Computed values

[optPBE-vdW] SrMnIrAs2 (space group F222), +1.6% uniaxial strain along [001]: net spin moment = 0.0 μB per atom
[PBEsol] Ru2Ir9Co (space group P4/mmm) (remark: doubtful): net spin moment = 0.1 μB per atom
[r2SCAN] Fe5Al3 (space group Im-3m), under biaxial strain of -1% in the (001) plane: net spin moment = 1.5 μB per atom
[revTPSS] NiZn3 (space group I4/mmm), on the lattice of NiAu3: net spin moment = 0.0 μB per atom
[PBEsol] Nb3VO8 (space group Pmmm), uniaxial strain ε = -1.6% along [100]: net spin moment = 0.2 μB per atom
[PBEsol] ZrCo5NiGe6 (space group Cmm2), -1% biaxial strain in the (010) plane: net spin moment = 0.0 μB per atom
[OFR2] TaRuCoGa (space group F-43m): net spin moment = 0.2 μB per atom
[r2SCAN] CsScFe2F10 (space group Pmma): net spin moment = 0.0 μB per atom
[HSE06] FeIrMnGa (space group F-43m): net spin moment = 2.0 μB per atom
[AM05] TiNiCo2 (space group P4/mmm), 7.5 GPa: net spin moment = 0.4 μB per atom
[HSE06] BaFeIrO6 (space group P312), 1.5 GPa (remark: doubtful): net spin moment = 0.1 μB per atom
[HSE06] LaMn7O12 (space group Im-3), 8 GPa: net spin moment = 1.4 μB per atom; vs measured: LaMn7O12 (C2/m): net moment 0.2 μB/atom (a remanent moment, at a low temperature, by magnetisation measurements, on a polycrystal)
[mBEEF] MgPt2Ni (space group P4/mmm), in the ferromagnetic phase: net spin moment = 0.3 μB per atom
[r2SCAN] Mg2GdAg (space group I4/mmm), 1.5 GPa: net spin moment = 0.0 μB per atom
[PBEsol+SOC] Na3Mn2BiO6 (space group C2), +2.25% biaxial strain in the (001) plane: net spin moment = 0.0 μB per atom
[rev-vdW-DF2] TaNb2MoCo8 (space group P3m1): net spin moment = 0.1 μB per atom
[LDA] ThMn2Si2 (space group I4/mmm), ++− spin pattern: net spin moment = 0.2 μB per atom
[HSE06] DyInCu3Au (space group R3m): net spin moment = 0.8 μB per atom
[HISS] Fe5CoPd2Ni2 (space group P4/mmm): net spin moment = 2.0 μB per atom
[OFR2] Fe3GeO4 (space group I-42m) (remark: not the ground state): net spin moment = 1.5 μB per atom
[PBEsol] CoZr4N5 (space group I4/m) (remark: not the ground state): net spin moment = 0.2 μB per atom
[LDA] NpC6 (space group P4/mmm) (remark: not the ground state): net spin moment = 0.0 μB per atom
[r2SCAN+D3(BJ)] VBr3 (space group C2/m), AFM stacking of FM (100) layers: net spin moment = 0.0 μB per atom
[TM] VPtSe2Te2 (space group Cm), magnetic configuration: parallel: net spin moment = 0.2 μB per atom